MoCo2 in Cmcm, at 10 GPa | DFT (r2SCAN) | frequency of the lowest Γ-point optical mode (negative values denote imaginary frequencies): 130.0 1/cm
cubic Ga₂Si₂O₇ in Fd3̄m, lattice parameters set to In₂Si₂O₇ values | hybrid DFT (HSE06) | calculated band gap: 2.48 eV
Nb5Hf in C2/m | hybrid DFT (HSE06) | frequency of the lowest Γ-point optical mode (negative values denote imaginary frequencies): 83.49 1/cm
RbNaLi2Se2 in P4mm | DFT-PBEsol | V/N: 23.9 Å^3/atom
cubic MnFe₂Al in Fm3̄m, lattice parameters set to MnFe₂Ga values | hybrid DFT (HSE06) (remark: doubtful; without LO-TO splitting) | highest phonon wavenumber at q = 0 (without LO–TO splitting): 275 1/cm
tetragonal CaMgSi (calcium magnesium silicide) in P4/nmm | vdW-DF3-opt1 | V/N: 22.7 Å^3/atom; vs lab value: CaMgSi (Pnma): volume 22.93 Å³/atom (296 K, diffraction)
triclinic CdAl₂SeTe₃ in P1 | vdW-DF-cx | me*: 0.17 m₀
Zr2PdCu3In2 in P-4m2 | MACE-MPA-0 (machine-learned potential) (remark: without LO-TO splitting) | highest phonon wavenumber at q = 0 (without LO–TO splitting): 184 1/cm